Simulation summary

| formula | symmetry | system | theory | remark | result | experiment |
|---|---|---|---|---|---|---|
| As2BiLa3 | No. 71 | - | r2SCAN+SOC | - | calculated energy band gap 0.00 eV | - |
| AlKO4Si | No. 82 | under biaxial strain of +3.6% in the (110) plane, other dimensions fixed | DFT (r2SCAN) | - | calculated energy band gap 4.90 eV | - |
| Ta3VC2 | Pm | - | DFT (PBEsol) | - | lowest optical-branch frequency at the BZ center (negative for an imaginary mode) 133.0 1/cm; λ 0.198; electronic MFP λe (T = 300 K) 12.29 nm | - |
| Cs4AuBr3 | Cmmm | - | r2SCAN+D4 | - | effective mass of electrons 0.64 mₑ | - |
| Nb4Ni | No. 69 | pressurized to 12 GPa | hybrid DFT (HSE06) | - | N(E) within ~0.2 eV of EF 0.740 states/eV per atom | - |
| ordered AlAs0.25Sb0.75 | No. 115 | -2% [100] uniaxial strain | DFT (r2SCAN) | without LO-TO splitting | top zone-centre optical mode 359 1/cm | - |
| ordered Hg0.375Zn0.625S0.625Se0.375 | No. 156 | +1.2% (0001) biaxial strain | DFT (r2SCAN) | without LO-TO splitting | top zone-centre optical mode 328 1/cm | - |
| B11 TiAg | P4/nmm | - | HISS | - | lowest optical-branch frequency at the BZ center (negative for an imaginary mode) 90.54 1/cm | - |
| SbYZr | No. 139 | - | GAM | - | N(E) within ~0.4 eV of EF 0.937 states/eV per atom | - |
| Al4GaInN3P3 | No. 8 | uniaxial ε_[100] = +3%, ε⊥ = 0 | hybrid DFT (HSE06) | - | calculated energy band gap 0.81 eV | - |
| MgSiTe4Tl2 | No. 121 | -3% [100] uniaxial strain | DFT (PBEsol) | - | atomic volume 29.8 Å³/atom | - |
| Au2CuNb3Zn6 | No. 65 | uniaxial ε_[010] = -3.6%, ε⊥ = 0 | DFT (PBEsol) | - | lowest optical-branch frequency at the BZ center (negative for an imaginary mode) 50.44 1/cm | - |
| Ga2Sb2TeS3Se2 | P1 | - | DFT (r2SCAN) | - | lowest optical-branch frequency at the BZ center (negative for an imaginary mode) 40.32 1/cm | - |
| Ga5InSb7Sc | No. 160 | - | DFT (PBEsol) | - | atomic volume 30.3 Å³/atom | - |
| CsO4Se | No. 2 | - | DFT (PBEsol) | - | Hill-averaged shear modulus GH 5.65 GPa; isotropic Young's modulus in the Voigt–Reuss–Hill (VRH) scheme 14.30 GPa; Poisson's ratio νH in the Hill approximation 0.264; longitudinal sound velocity vl (polycrystalline) 2.167 km/s; polycrystalline shear wave velocity 1.226 km/s | - |
| Cd2Cs2Po2S | No. 12 | +2% [001] uniaxial strain | hybrid DFT (HSE06) | without LO-TO splitting | top zone-centre optical mode 309 1/cm | - |
| LaMg4Y | No. 216 | - | rSCAN | doubtful: it includes the strain energy of another functional's geometry | formation energy per atom -0.13 eV per atom | - |
| perovskite AlCTi3 | - | - | DFT (PBEsol) | - | bulk modulus B0 164 GPa | bulk modulus = 140.4 GPa (powder) |
| Hf2Sn | No. 194 | - | optB88-vdW | doubtful | N(E) within ~0.2 eV of EF 0.439 states/eV per atom | - |
| Li3Na3Po2Te | No. 44 | +2.25% [001] uniaxial strain | DFT (r2SCAN) | - | calculated energy band gap 2.31 eV | - |
| Ga2Hf2MoV | No. 115 | - | DFT (r2SCAN) | - | N(E) within ~0.4 eV of EF 0.622 states/eV per atom; ΔE_mix vs. P4/nmm HfVGa and P4/nmm HfMoGa -28.29 meV atom⁻¹ | - |
| CuPdSr2 | No. 160 | -2% (11-20) biaxial strain | DFT (PBEsol) | - | N(E) within ~0.2 eV of EF 0.641 states/eV per atom; average Fermi velocity 4.582 10⁵ m/s; total energy per atom referenced to zero strain 3.653 meV atom⁻¹; mean in-plane stress σ∥ (positive = tensile) -0.945 GPa | - |
| MgO2 | Pa-3 | - | PET-OMAD-S (machine-learned potential) | - | atomic volume 9.5 Å³/atom | - |
| AsMo | No. 129 | - | hybrid DFT (HSE06) | - | N(E) within ~0.2 eV of EF 0.392 states/eV per atom; average Fermi velocity 6.640 10⁵ m/s | - |